First-principles data

- Nb2Ge3 in C2/m: r2SCAN meta-GGA cell volume per atom 16.6 Å3/atom
- Mn3Fe7Pt2Pd2 in P4mm: SevenNet-l3i5 (machine-learned potential) (remark: not the ground state) bulk elastic modulus 223 GPa
- TiAg3 in Fm-3m: MACE-MPA-0 (machine-learned potential) ΔHf 0.10 eV per atom
- AlNi6Ga in P4/mmm: DFT-LDA net magnetization 0.14 Bohr magnetons per atom
- NiPtBi3 in P21/m: r2SCAN meta-GGA cell volume per atom 23.5 Å3/atom
- alpha-Sr2VO4 in I4/mmm, -1% biaxial strain in the (100) plane: MACE-MPA-0 (machine-learned potential) cell volume per atom 13.6 Å3/atom; vs measured: unstrained Sr2VO4 (I4/mmm): volume 13.22 Å³/atom (diffraction)
- namansilite (NaMnSi2O6), spins alternating (001) planes: HSE06 hybrid DFT net magnetization 0.00 Bohr magnetons per atom
- HfMnC in P-62m: HSE06 hybrid DFT computed band gap 0.00 eV
- Cr2O3 (chromia) in Immm, spins up-up-down: r2SCAN meta-GGA computed band gap 1.62 eV; vs measured: Cr2O3 (R-3c): band gap 3.3 eV (mostly optical)
- Ta6W5Ru in Immm: HISS cell volume per atom 16.5 Å3/atom
- Zn2PtSn in Cmc21: MACE-MPA-0 (machine-learned potential) ΔHf -0.30 eV per atom
- Pb3Si3N8 in P-6: r2SCAN meta-GGA cell volume per atom 13.8 Å3/atom
- NbMoCo3Al3 in Pmm2: SevenNet-0 (machine-learned potential) softest optical mode frequency at q = 0 (negative if unstable) -32.79 1/cm
- C4H9NO4Se in Pc, at 4.5 GPa: r²SCAN+D3(BJ)-ATM electron effective mass 1.89 m_0
- CH3Cl3Sn in Pnma, at 3 GPa: HSE06+D3 cell volume per atom 16.5 Å3/atom; vs measured: CH3Cl3Sn (Pnma) at ambient pressure: volume 20.38 Å³/atom (293 K, diffraction)
- AuCl3 (gold(III) chloride) in P21/c: HSE06+D3(BJ) computed minimum direct energy gap 2.519 eV, median of the optical transition energies 6.011 eV
- MgCN2 (magnesium cyanamide) in R-3m: M06-SX computed minimum direct energy gap 6.123 eV
- Al5GaN5As in P1: PET-OMAD-S+D3(BJ) (machine-learned potential) θD from elastic constants 670.6 K
- Sc2OsCu in P4/mmm: HSEsol cell volume per atom 16.7 Å3/atom
- Cr2Ru in P-3m1: r²SCAN+rVV10 (remark: doubtful) density of electronic states g(E) within roughly 0.2 eV on either side of the Fermi level 0.992 states/eV per atom, spin polarization around the Fermi energy 84.13 %, maximum local spin moment 2.613 μB
- Ta3SBr7 in Cm: OFR2 median of the optical transition energies 4.759 eV
- low quartz (silica), +1.5% shear strain between [0001] and [11-20]: HSE06 hybrid DFT (remark: doubtful) harmonic mean of the directional hole effective masses 3.171 m_0
- W2CoPtNi2 in P4mm: r²SCAN+SOC density of electronic states g(E) within roughly 0.2 eV on either side of the Fermi level 0.805 states/eV per atom, maximum local spin moment 1.742 μB, largest orbital moment magnitude on any atom 0.092 μB
- BaCaMg4As4 in Cmme: r²SCAN+D3(BJ) electron effective mass 0.28 m_0